Compound, Space group, Theory, Remark, Result, experiment
Ba3Pd3Sn2, Pnma, DFT-r2SCAN, -, nearest neighbours (Pd–Sn) 2.65 Å; nearest neighbours (Ba–Pd) 3.05 Å, -
KIr₂As₂ (potassium iridium arsenide), I4/mmm, DFT-r2SCAN, -, interband ε2 (3 eV) 12; interband ε2 (5 eV) 5.2, -
As₂FeInO₈, I4̄m2, r2SCAN+U, -, mean Bader basin volume (Fe) 7.8 Å³; mean Bader basin volume (In) 10.4 Å³; mean Bader basin volume (As) 7.7 Å³; mean Bader basin volume (O) 13.0 Å³, -
GeN₅NbY₂, Cmc2₁, DFT-r2SCAN, -, gap slope with pressure -1.0 meV/GPa; computed gap slope with log volume 0.17 eV; computed least direct gap slope with log volume 0.28 eV; hydrostatic bulk modulus 170 GPa, -
MgHfZn intermetallic, P4/nmm, DFT-r2SCAN, -, bulk modulus 72 GPa, -
Y2Co2NiB6, Cmmm, DFT-r2SCAN, -, unscreened plasma energy of free electrons 3.21 eV; least unscreened plasma energy over polarisations 2.81 eV; lowest plasmon 18.58 eV; plasmonic quality −ε1/ε2 at 633 nm 0.17; sunlight absorbed by an opaque piece 43 %; daylight through a 10 nm film 26 %, -
LaCu2ZnAl, I-4m2, DFT-r2SCAN, -, "electrons per atom (filled shells, La 5d) 2.4; band centre from the Fermi level (filled shells, La 5d) -2.19 eV; electrons per atom (filled shells, La 4f) 0.2; band centre from the Fermi level (filled shells, La 4f) -1.58 eV; electrons per atom (filled shells, Cu 3d) 9.7; band centre from the Fermi level (filled shells, Cu 3d) -3.26 eV", -
PbSe (lead selenide), P6₃mc, r2SCAN+rVV10, -, shear modulus 20.2 GPa; Young's modulus 50.8 GPa; Poisson ratio 0.26; density 8.03 g/cm³; hydrostatic bulk modulus 34.7 GPa; universal anisotropy index 0.69, "PbSe (Fm-3m): shear modulus 25.4 GPa, Young's modulus 65.2 GPa (300 K, ultrasonic pulse-echo), Poisson's ratio 0.27 (polycrystal), density 8.1 g/cm³ (300 K); PbSe (cubic, Fm-3m): bulk modulus 54 GPa (from single-crystal elastic constants)"
CeThPt6, P4/mmm, DFT-r2SCAN, -, resistivity times mean free path along worst axis 44.4 ×10⁻¹⁶ Ω m², -
CaCoAs (calcium cobalt arsenide), P4/nmm, DFT-r2SCAN, -, net magnetic moment 0.00 μB/atom, -
FeO₈PaSi₂, I4̄m2, r2SCAN+U, -, "sizes of spin moments (with spin-orbit coupling, Fe) 4.15 μB", -
La₄BiTe₃ (lanthanum bismuth telluride), R3̄m, r2SCAN+rVV10, -, volume 34.4 Å³/atom, -
Ti₂PdZn₃ intermetallic, Fmmm, DFT-r2SCAN, -, log moment slope with log volume 3.70; hydrostatic bulk modulus 119 GPa, -
TlF, Pbcm, r2SCAN+rVV10 shifted to the HSE06 gap, -, refractive index at long wavelengths 2.13; electronic permittivity 4.55; refractive index at 589 nm 2.23; birefringence at long wavelengths 0.050; birefringence at 589 nm 0.072; Abbe number 15, refractive index 2.055 (at 589 nm)
M2-phase O₂V, -, r2SCAN+U, -, shear modulus 101 GPa; Young's modulus 262 GPa; Poisson ratio 0.30; density 4.65 g/cm³; hydrostatic bulk modulus 212 GPa; universal anisotropy index 0.54, "density 4.05 g/cm³ (VO2(B)); O2V (C2/m): bulk modulus 129.1 GPa (nanostructure, X-ray diffraction in a diamond anvil cell)"
CsHoMgCl₆ (cesium holmium magnesium chloride), P312, r2SCAN+rVV10, -, electron mass (in the ab plane) 2.1 m_e; electron mass (along c) 10 m_e, -
LiBi₂IrO₆ (lithium bismuth iridium oxide), P2₁/c, DFT-r2SCAN, -, computed band gap 0.43 eV, -
Tl₂Re₃S₆ (thallium rhenium sulfide), C2/c, DFT-r2SCAN, -, volume 22.1 Å³/atom, -
PdCd intermetallic, P4/mmm, DFT-r2SCAN, "metallic, and in good metals electrons carry most of the heat", electronic thermal conductivity by Wiedemann Franz at 300 K 220 W/(m K); bulk over shear modulus 2.77; longitudinal sound speed 4.21 km/s; transverse sound speed 2.08 km/s; mean sound speed 2.33 km/s; Debye temperature 271 K; minimum lattice thermal conductivity 0.71 W/(m K), -
Br₂Fe₂O, Fddd, r2SCAN+U shifted to the HSE06 gap, -, refractive index at long wavelengths 2.12; electronic permittivity 4.49; refractive index at 589 nm 2.19; birefringence at long wavelengths 0.039; birefringence at 589 nm 0.035; Abbe number 20, -
ordered Sn₀.₅Ge₀.₅Te, Pm, r2SCAN+rVV10, -, shear modulus 23.0 GPa; Young's modulus 56.7 GPa; Poisson ratio 0.23; density 6.15 g/cm³; hydrostatic bulk modulus 33.8 GPa; universal anisotropy index 2.9, -
LaPtP (lanthanum platinum phosphide), P6₃/mmc, DFT-r2SCAN, -, permittivity at 633 nm (ε1) 6.0; permittivity at 633 nm (ε2) 13, -
ScTaO₄ (scandium tantalum oxide), P2₁/c, GW (G₀W₀@r2SCAN), -, computed band gap 4.56 eV, -
Sr(NH3)2I2, C2/m, r2SCAN+rVV10 shifted to the HSE06 gap, -, refractive index at long wavelengths 1.69; electronic permittivity 2.87; refractive index at 589 nm 1.73; birefringence at long wavelengths 0.088; birefringence at 589 nm 0.096; Abbe number 29, -
BiCu7O12, Im-3, DFT-r2SCAN, -, elastic constant (C11) 338 GPa; elastic constant (C12) 138 GPa; elastic constant (C44) 89.6 GPa, -
CaTa₂F₁₁ (calcium tantalum fluoride), Ibam, DFT-r2SCAN, -, states at the Fermi level 0.062 per eV per atom, -
Zn2TiO4, Fd-3m, DFT-r2SCAN, -, r2SCAN gap without the coupling 3.82 eV, "optical gap 3.56 eV (cubic inverse spinel, direct Tauc plot, phase assigned within multiphase powder, diffuse reflectance Tauc plot)"
TiFe₄Si₃ (titanium iron silicide), P4/mmm, DFT-r2SCAN, -, elastic constant (C11) 488 GPa; elastic constant (C12) 159 GPa; elastic constant (C13) 143 GPa; elastic constant (C33) 508 GPa; elastic constant (C44) 163 GPa; elastic constant (C66) 188 GPa, -
ordered TaNiGe₀.₅Si₀.₅, Pmc2₁, DFT-r2SCAN, -, shear modulus 95.7 GPa; Young's modulus 252 GPa; Poisson ratio 0.32; density 11.8 g/cm³; hydrostatic bulk modulus 227 GPa; universal anisotropy index 0.40, -
Ti₅Ru intermetallic, P6₃/mmc, DFT-r2SCAN, -, states at the Fermi level 1.02 per eV per atom, -
C₁₈H₁₈Cu₃N₁₈Na₂O₆, P1̄, r2SCAN+rVV10, -, bulk modulus 14 GPa, -
Zr₅MoRh₄ intermetallic, P4/mmm, DFT-r2SCAN, -, resistivity times mean free path along worst axis 28.4 ×10⁻¹⁶ Ω m², -